DFT results

## Fe5ZnAl6 (space group Cmmm, orthorhombic)
r2SCAN results
saturation magnetisation μ_0M_s: 0.24 T
spin polarization at the Fermi level: -33 %

## BaSrRh2Sn2 (space group P4mm)
r2SCAN results
saturation magnetisation μ_0M_s: 0.025 T
spin polarization at the Fermi level: 23 %

## CsNiScBr6 (space group P312, trigonal)
r2SCAN+U+rVV10 results
saturation magnetisation μ_0M_s: 0.073 T

## CoNi4Rh2Ir (space group P2/m, monoclinic)
r2SCAN results
saturation magnetisation μ_0M_s: 0.85 T
spin polarization at the Fermi level: -48 %

## KBaVF6 (space group P3m1)
r2SCAN+U results
saturation magnetisation μ_0M_s: 0.18 T

## Ba2CrSe3 (space group Pnma, orthorhombic)
r2SCAN+rVV10 results
saturation magnetisation μ_0M_s: 0.26 T
spin polarization at the Fermi level: 100 %

## ZrMn3Ni12 (space group P4/mmm, tetragonal)
r2SCAN results
saturation magnetisation μ_0M_s: 1.03 T
spin polarization at the Fermi level: -23 %

## MnFeZn4 (space group P4/mmm, tetragonal)
r2SCAN results
saturation magnetisation μ_0M_s: 0.92 T
spin polarization at the Fermi level: -51 %

## K3AmO4 (space group P2/c, monoclinic)
r2SCAN results
saturation magnetisation μ_0M_s: 0.33 T

## SrCa7Mn6Al2O20 (space group P1, triclinic)
r2SCAN+U results
saturation magnetisation μ_0M_s: 0.21 T

## Co4Ni5 (space group I4/mmm)
r2SCAN results
saturation magnetisation μ_0M_s: 1.33 T
spin polarization at the Fermi level: -73 %

## FeCo6 (space group R-3, rhombohedral)
r2SCAN results
saturation magnetisation μ_0M_s: 2.16 T
spin polarization at the Fermi level: -69 %

## Cu3ZnNi4O12 (space group Im-3)
r2SCAN+U results
saturation magnetisation μ_0M_s: 0.19 T
spin polarization at the Fermi level: 100 %

## Ir2CoGa (space group P4/mmm, tetragonal)
r2SCAN results
saturation magnetisation μ_0M_s: 0.66 T
spin polarization at the Fermi level: -61 %

## BaMnUO6 (space group P312, trigonal)
r2SCAN+U results
saturation magnetisation μ_0M_s: 0.25 T

## WFeP (space group P2_1/m, monoclinic)
r2SCAN results
saturation magnetisation μ_0M_s: 0.023 T
spin polarization at the Fermi level: 12 %

## Tl2CuCrS4 (space group Fddd)
r2SCAN results
saturation magnetisation μ_0M_s: 0.060 T
spin polarization at the Fermi level: 100 %

## Ca2ZrNi9 (space group R-3m)
r2SCAN results
saturation magnetisation μ_0M_s: 0.16 T
spin polarization at the Fermi level: -30 %

## CaCr2Se4 (space group P2/m, monoclinic)
r2SCAN results
saturation magnetisation μ_0M_s: 0.44 T

## TiCrAl6 (space group P4/mmm, tetragonal)
r2SCAN results
saturation magnetisation μ_0M_s: 0.32 T
spin polarization at the Fermi level: 5 %

## Cu3ReBr2F6 (space group C2/m, monoclinic)
r2SCAN results
saturation magnetisation μ_0M_s: 0.11 T
spin polarization at the Fermi level: 97 %

## La6AuZn2 (space group Fmmm, orthorhombic)
r2SCAN results
saturation magnetisation μ_0M_s: 0.14 T
spin polarization at the Fermi level: -3 %

## RbVBr5 (space group Imm2, orthorhombic)
r2SCAN+U+rVV10 results
saturation magnetisation μ_0M_s: 0.042 T

## EuNiAmSbO6 (space group F-43m, cubic)
r2SCAN+U results
saturation magnetisation μ_0M_s: 1.04 T
spin polarization at the Fermi level: 100 %

## Fe2GaSi (space group Pm-3m, cubic)
r2SCAN results
saturation magnetisation μ_0M_s: 0.073 T
spin polarization at the Fermi level: -56 %

## Y2FeRu3 (space group R-3m, rhombohedral)
r2SCAN results
saturation magnetisation μ_0M_s: 0.23 T
spin polarization at the Fermi level: -35 %

## CsNa2TiCl6 (space group P1, triclinic)
r2SCAN+U+rVV10 results
saturation magnetisation μ_0M_s: 0.043 T

## ZrNiRu2B (space group P4/mmm, tetragonal)
r2SCAN results
saturation magnetisation μ_0M_s: 0.16 T
spin polarization at the Fermi level: -68 %

## La2Ru2I (space group P63/mmc)
r2SCAN+rVV10 results
saturation magnetisation μ_0M_s: 0.10 T
spin polarization at the Fermi level: 4 %

## Cs2TaI2Br4 (space group I4/mmm, tetragonal)
r2SCAN+rVV10 results
saturation magnetisation μ_0M_s: 0.035 T

## MnNi6Al (space group P4/mmm)
r2SCAN results
saturation magnetisation μ_0M_s: 0.84 T
spin polarization at the Fermi level: -25 %
measured: Mn0.5Al0.5Ni3 (alloy, Pm-3m): saturation moment per atom 0.465 μB (Spontaneous magnetisation extrapolated to 0 K)

## AmBr2 (space group Pnma, orthorhombic)
r2SCAN+rVV10 results
saturation magnetisation μ_0M_s: 0.84 T